Simulation summary

Crystal, Symmetry, System, Method, Remark, Result, experiment
ordered In0.5Sc0.5N, P4/mmm, -, GGA-PBE, -, energy of formation -0.74 eV per atom, -
VS2, -, 2D slab, RPBE, -, net moment 0.33 μB per atom, -
Au3In2Bi, C2/m, -, GGA-PBE, -, density 12.06 g/cm³; mean distance to the nearest neighbour 2.945 Å; lattice constant a 9.020 Å; lattice constant b 5.387 Å; lattice constant c 5.917 Å; β of the conventional cell 99.50 °, -
AuInSn, P3m1, -, GGA-PBEsol, doubtful: it includes the strain energy of another functional's geometry, energy of formation -0.12 eV per atom, -
GaAlNP, Pmm2, -, revTPSS, doubtful, density of states within about 0.2 eV of the Fermi level 0.041 states/eV per atom, -
epsilon-TaN, P-62m, -1.5% biaxial strain in the (10-10) plane, r²SCAN, -, lattice constant c 2.869 Å; density 14.46 g/cm³; mean distance to the nearest neighbour 2.072 Å; shortest distance from Ta to its first shell of neighbours 2.029 Å; longest distance from Ta to its first shell of neighbours 2.157 Å; strain normal to the (10-10) plane 1.072 %, "unstrained TaN (hexagonal, P-62m): density 14.36 g/cm³ (theoretical (X-ray) density); unstrained TaN (ε, hexagonal, P-62m): a = 5.191, c = 2.906 Å"
MnFeCo2Ni4, Pmm2, -, RPBE, -, density of states within about 0.2 eV of the Fermi level 0.846 states/eV per atom; spin polarisation near the Fermi level -42.05 %; largest spin moment on one atom 3.217 μB, -
Si2CGe, I-42d, +0.75% biaxial strain in the (100) plane, PET-OMat-S (machine-learned potential), without LO-TO splitting, top optical phonon 673 cm⁻¹, -
ordered W0.5Mo0.5SSe, P-3m1, -1% uniaxial strain along [1-100], GGA-PBEsol, -, hole mass (harmonic mean over directions) 1.140 m_e, -
Y2Se3, -, sheet, GGA-PBEsol, -, electron affinity 4.72 eV, -
CdHgZn2Se4, P3m1, -, PBE0, -, computed band gap 1.54 eV, -
AlInO3, R3c, -4.5% uniaxial strain along [11-20], LDA, -, mean transverse strain 1.545 %, -
LaFeAl2O6, P4/mmm, -, r²SCAN, -, net moment 0.50 μB per atom, -
Sc2HfO5, Cmc21, -, MACE-MPA-0 (machine-learned potential), -, energy of formation -3.72 eV per atom, -
Hf2NbTiO8, P-42m, -1.6% uniaxial strain along [001], MACE-MPA-0 (machine-learned potential), -, volume 10.8 Å³ per atom, -
Y2GeSiO7, Cm, "+2% uniaxial strain along [001], other dimensions held", WC, doubtful, hole mass (harmonic mean over directions) 3.368 m_e, -
ordered HfVSi1.5Ge0.5, Pm, -, GGA-PBEsol, -, mean distance from the V site to its 7 nearest neighbours 2.656 Å, -
TiIr3O8, Cmmm, -, GGA-PBEsol, -, lattice constant a 6.388 Å; lattice constant b 6.418 Å; lattice constant c 6.209 Å; density 9.818 g/cm³; mean distance to the nearest neighbour 1.959 Å; shortest distance from Ti to its first shell of neighbours 1.958 Å, -
NbRu2Mn, Fm-3m, -, LDA, -, density of states within about 0.2 eV of the Fermi level 0.790 states/eV per atom; mean Fermi velocity 3.348 10⁵ m/s; spin polarisation near the Fermi level 62.60 %; largest spin moment on one atom 3.299 μB, -
SbVCl4I4, Pmmm, -, GGA-PBEsol, -, density of states within about 0.2 eV of the Fermi level 0.407 states/eV per atom; spin polarisation near the Fermi level 37.22 %; largest spin moment on one atom 1.256 μB, -
Ni2BiGaO5, Cmcm, -, PBE+U, -, energy of formation -1.51 eV per atom, -
MoReSTe3, P3m1, -, PBE+D3(BJ), -, density of states within about 0.2 eV of the Fermi level 0.526 states/eV per atom, -
Cu2ZnSnSe4, I-42m, +0.8% biaxial strain in the (001) plane, HSE06, -, computed smallest direct gap 0.560 eV, "unstrained Cu2ZnSnSe4 (kesterite, I-4): band gap 1.0 eV (approximate value)"
La2O3, P-3m1, -2.4% biaxial strain in the (10-10) plane, r2SCAN+D4, without LO-TO splitting, top optical phonon 456 cm⁻¹, "unstrained La2O3 (P-3m1): highest zone-centre phonon 408 cm⁻¹ (single crystal, Raman spectroscopy)"
CrPtO2, C2/m, -, GGA-PBEsol, -, largest spin moment on one atom 2.158 μB, -
AgCuGa2Se4, I-4, -2% biaxial strain in the (001) plane, PET-MAD-S 1.6 (machine-learned potential), -, "energy relative to the unstrained cell 3.749 meV/atom; mean in-plane stress, positive in tension -1.306 GPa", -
Mg2Cu4S3Se3, P3m1, -, PET-MAD-S 1.6 (machine-learned potential), without LO-TO splitting, top optical phonon 372 cm⁻¹, -
Cu4InBi, P-6m2, at 4 GPa, PET-OMat-S (machine-learned potential), -, volume 16.3 Å³ per atom, -
ordered Hf0.5Ti0.5WO4, Cmmm, +1% uniaxial strain along [001], SevenNet-l3i5 (machine-learned potential), doubtful: it relaxed to a cell whose proportions differ from the given one's by over 8%, volume 12.0 Å³ per atom, -
TlInClBr, P4mm, -, GGA-PBE, without LO-TO splitting, top optical phonon 126 cm⁻¹, -
rock-salt AgCl, -, -3% biaxial strain in the (111) plane, HSE06@PBE, -, computed band gap 2.27 eV, unstrained AgCl (Fm-3m): band gap 3.28 eV
ordered K1.5Li1.5P0.5As0.5, R3m, -0.8% biaxial strain in the (0001) plane, HSE06@PBE, -, computed smallest direct gap 1.956 eV, -